Computed values

Crystal & Symmetry & System & experiment & Theory & Remark & Result \\
\hline
Ga2Li3 & R-3m & - & volume 15.30 Å³/atom (diffraction) & GGA-PBE & - & average volume per atom 15.2 Å³ per atom \\
MgHf11Si8 & P4/m & - & - & PET-OMat-S (machine-learned potential) & without LO-TO splitting & top zone-centre optical mode 414 cm-1 \\
ZrSiO4 & F-43m & - & ZrSiO4 (zircon, I41/amd): density 4.6 g/cm³ (natural zircon sand grains) & GGA-PBEsol & - & calculated density 2.180 g/cc; mean NN distance 1.677 angstrom; a 8.235 angstrom; mean Zr-site bond distance (CN = 4) 1.941 angstrom \\
Cd3ZnO4 & Pm-3m & - & - & GGA-PBE & - & average volume per atom 13.0 Å³ per atom \\
CoMnLi2P2 & P-4m2 & +1% biaxial strain in the (001) plane, other dimensions held & - & GGA-PBE & - & mean density of states in a window of roughly ±0.2 eV centred on E_F 0.531 states/eV per atom; strain energy 1.773 meV per atom; average in-plane stress (tensile positive) 2.054 GPa \\
AlTaTiC & P-6m2 & - & - & RPBE & - & mean density of states in a window of roughly ±0.4 eV centred on E_F 0.334 states/eV per atom \\
KNbO3 (potassium niobate) & Pm-3m & - & - & PBE0@PBE & - & calculated lowest direct bandgap 4.702 eV \\
GaSc2N3 & P-3m1 & - & - & PET-MAD-S 1.6 (machine-learned potential) & - & lowest zone-center optical phonon frequency (negative if imaginary) 117.1 cm-1 \\
ZnCdSSe & Pmm2 & -1% biaxial strain in the (010) plane & - & GGA-PBE & - & strain energy 1.665 meV per atom; average in-plane stress (tensile positive) -0.960 GPa \\
Cd6SSe2Te3 & Cm & -0.75% biaxial strain in the (001) plane & - & Stillinger-Weber (force field) & - & average volume per atom 29.9 Å³ per atom \\
Pb2ScKO6 & Amm2 & - & - & PW91 & doubtful & mean density of states in a window of roughly ±0.2 eV centred on E_F 0.140 states/eV per atom \\
Ti3ZrO8 & C222 & +2% uniaxial strain along [001] & - & GGA-PBE & - & distance from O to its farthest first-shell neighbor 2.122 angstrom; avg. transverse strain ε_T -0.830 % \\